Simulation summary

Task: estimate the DFT (PBEsol) result for cubic yttrium platinum bismuth (space group F-43m) (-0.8% uniaxial strain along [001]).
Answer: volume per atom 24.4 Å3/atom

Q: What does DFT (PBEsol) give for OsAl2 (space group I4/mmm) (-1.6% biaxial strain in the (001) plane)?
A: The volume per atom is 13.5 Å3/atom.

Task: estimate the DFT (PBE) result for monoclinic In2GaSb3 (space group Cc) (+0.5% biaxial strain in the (010) plane).
Answer: volume per atom 34.4 Å3/atom

Task: estimate the SCAN result for tetragonal Li2PbIn (space group P4/mmm).
Answer: volume per atom 20.4 Å3/atom

Q: What does PET-MAD-S 1.6 (machine-learned potential) give for rhombohedral Ca3SiGe5 (space group R3) (-1.6% biaxial strain in the (0001) plane)?
A: The volume per atom is 22.3 Å3/atom.

Q: What does MACE-MPA-0 (machine-learned potential) give for SnGeSi2O8 (space group Cmmm) (at 5 GPa)?
A: The volume per atom is 9.3 Å3/atom.

Q: What does SevenNet-0 (machine-learned potential) give for PdPtS2 (space group P-3m1)?
A: The volume per atom is 16.7 Å3/atom.

Experimentally, CoPt (P4/mmm) at ambient pressure has a volume of 13.34 Å³/atom (diffraction).
Q: What does DFT (PBEsol) give for cubic CoPt (space group Pm-3m) (at 6 GPa)?
A: The volume per atom is 12.8 Å3/atom.

Task: estimate the MACE-MPA-0 (machine-learned potential) result for trigonal Sn2C3Si3 (space group P3m1) (at 2 GPa).
Answer: volume per atom 15.7 Å3/atom

Task: estimate the DFT (PBEsol) result for Re3Ir (space group I4/mmm) (+1% biaxial strain in the (001) plane).
Answer: volume per atom 14.6 Å3/atom

Q: What does DFT (PBEsol) give for rhombohedral lithium hexafluoroarsenate(V) (space group R-3) (-3% uniaxial strain along [11-20]) (remark: doubtful)?
A: The volume per atom is 11.9 Å3/atom.

Task: estimate the PBE+D3(BJ) result for hexagonal AlVO2Se2 (space group P-6m2).
Answer: volume per atom 14.6 Å3/atom

Q: What does r2SCAN+D3(BJ) give for trigonal Sn2HfS6 (space group P-3m1) (-1% biaxial strain in the (0001) plane)?
A: The volume per atom is 22.4 Å3/atom.

Task: estimate the DFT (PBE) result for tetragonal ordered CuIn0.5Ga0.5Se2 (space group I-4) (+1.5% biaxial strain in the (100) plane).
Answer: volume per atom 25.0 Å3/atom

Task: estimate the optB88-vdW result for cubic Na2YAuCl6 (space group Fm-3m) (at 4 GPa).
Answer: volume per atom 26.8 Å3/atom

Task: estimate the DFT (PBEsol) result for CdHgS2 (space group P3m1) (+0.75% biaxial strain in the (0001) plane).
Answer: volume per atom 25.4 Å3/atom

Task: estimate the SCAN result for tetragonal ordered Si0.5Sn0.5 (space group I-4m2).
Answer: volume per atom 21.5 Å3/atom

Task: estimate the DFT (PBEsol) result for trigonal SnGe2Te3 (space group P-3m1) (+1% biaxial strain in the (0001) plane).
Answer: volume per atom 27.6 Å3/atom

Task: estimate the PET-OMat-S (machine-learned potential) result for orthorhombic RbVCrO6 (space group Imma) (at 2 GPa).
Answer: volume per atom 13.3 Å3/atom

Q: What does DFT (PBE) give for tetragonal CoCuAl3 (space group I4mm) (-2% biaxial strain in the (001) plane)?
A: The volume per atom is 13.3 Å3/atom.

Q: What does DFT (PBEsol) give for tetragonal La3Ti2N3O4 (space group I-4m2) (-4.5% biaxial strain in the (001) plane)?
A: The volume per atom is 12.5 Å3/atom.

Task: estimate the DFT (PBEsol) result for orthorhombic Fe3Co (space group Pmm2).
Answer: volume per atom 9.8 Å3/atom

Q: What does DFT (PBE) give for monoclinic In2Ag3Sn2 (space group C2/m)?
A: The volume per atom is 22.9 Å3/atom.

Task: estimate the PBE+D3(BJ) result for hexagonal SbVSe4 (space group P-6m2) (+2% biaxial strain in the (0001) plane).
Answer: volume per atom 22.7 Å3/atom

Experimentally, unstrained MgSiO3 (Pnma) has a volume of 8.12 Å³/atom (diffraction).
Task: estimate the DFT-LDA result for bridgmanite (magnesium metasilicate) (space group Pnma) (+1.5% uniaxial strain along [100]).
Answer: volume per atom 8.1 Å3/atom

Measurements on FeB4 (Pnnm) find a volume of 7.28 Å³/atom (diffraction).
Task: estimate the DFT (PBEsol) result for orthorhombic iron tetraboride (space group Pnnm).
Answer: volume per atom 7.1 Å3/atom

Q: What does DFT (PBEsol) give for orthorhombic ordered Hf0.25Zr0.25Ti0.5N (space group Pmmm) (-2.4% biaxial strain in the (100) plane)?
A: The volume per atom is 10.2 Å3/atom.

Q: What does PET-MAD-S 1.6 (machine-learned potential) give for La2CdS4 (space group Fd-3m) (at 1.5 GPa)?
A: The volume per atom is 28.1 Å3/atom.

Task: estimate the PBE+D3(BJ) result for monoclinic Zn2AsBr (space group P2) (-1.6% biaxial strain in the (001) plane).
Answer: volume per atom 22.2 Å3/atom

Measurements on unstrained InN (P63mc) find a volume of 15.39 Å³/atom (diffraction).
Q: What does DFT (PBE) give for indium(III) nitride (-1.5% biaxial strain in the (0001) plane)?
A: The volume per atom is 16.0 Å3/atom.

Measurements on RbCl (Fm-3m) at ambient pressure find a volume of 35.63 Å³/atom (diffraction).
Q: What does DFT (PBE) give for rock-salt RbCl (space group Fm-3m) (at 4.5 GPa)?
A: The volume per atom is 31.1 Å3/atom.

Experiment gives PbI2 (P3m1) a volume of 41.84 Å³/atom (diffraction).
Task: estimate the r2SCAN+rVV10 result for 6H-PbI2 (space group P3m1).
Answer: volume per atom 42.4 Å3/atom